Calculated properties

Ga2AgRhLa(1 0 0) surface (P4/nmm), 6.5 Å thick film by r²SCAN → density of states within about 0.2 eV of the Fermi level 0.536 states/eV per atom
ZnMgS2(0 1 0) surface (Pnma), 7.3 Å thick film by HSE06 (remark: doubtful: the cells may differ in a second way, such as a distortion that only some of them made, so their differences needn't come from the stated change) → ionization potential 6.88 eV
Ga2CuAsS2 (I-4m2) by HSE06 (remark: doubtful) → calculated widest gap near the Fermi level 1.195 eV
Nb2CuSe6 (C2/m) by rVV10 → density of states within about 0.2 eV of the Fermi level 0.388 states/eV per atom, shear modulus (Hill average) 16.22 GPa, Young's modulus (Hill average) 42.81 GPa, Poisson's ratio (Hill average) 0.320
Co3Mn2Ge (P-3m1) by PET-OMat-S (machine-learned potential) → bulk modulus 201 GPa
ZnCdSSe (Pmn21) by PET-OMat-S (machine-learned potential) → volume 24.8 Å³/atom
Ge2TeSe (P4/mmm) by PBE0-1/3 → calculated band gap 1.04 eV
Ga2TeSe (C2/m), atomically thin sheet, 1 monolayer by HSE06+D3(BJ) → electron affinity 3.67 eV
Mo3NbSe6Te2 (P3m1), P incorporated on the Te sublattice (PTe) (site 1 of 2), site fraction 1/8 by rVV10 → substitution energy 0.30 eV
Ga2TeS, Sn incorporated on the Ga sublattice (SnGa) (next to 1 Ga and 3 Te) in a sheet, site fraction 1/18 by HSEsol → calculated widest gap near the Fermi level 1.008 eV, largest spin moment on one atom 0.232 μB
zinc(II) oxide (ZnO) (I4/m) by r²SCAN → volume 14.1 Å³/atom [measured: ZnO (P63mc): volume = 11.90 Å³/atom (293 K, diffraction)]
Mo2W3V3(0 1 0) surface (Immm), 10.9 Å thick film by PBEsol → work function 4.79 eV
Al12Mo2TiTa (I4/mmm), neutral Mo vacancy defect (VMo), 32 atoms/cell by r²SCAN → density of states within about 0.4 eV of the Fermi level 0.254 states/eV per atom
PZT 75/25 (Pb4Zr3TiO12) (Cm) by PBEsol → formation energy -2.49 eV/atom
In2AuPd(10-10) surface (P-3m1), 3.6 Å thick film by r²SCAN (remark: doubtful) → work function 4.10 eV
VSiC2 (P3m1) by HSE06 → density of states within about 0.4 eV of the Fermi level 0.213 states/eV per atom